compound; space group; case; functional; result; experimental value
SbAsO4; P21/m; sheet, 2 layers; HSE06@PBE; E_vac − E_CBM 2.5 eV; -
Al1 Li1 O2; Pna2₁; -; r2SCAN meta-GGA; heat of formation -3.0 eV atom⁻¹; Al1 Li1 O2 (P41212): formation enthalpy = -1190 kJ/mol (298 K, Kubaschewski's thermochemical tables)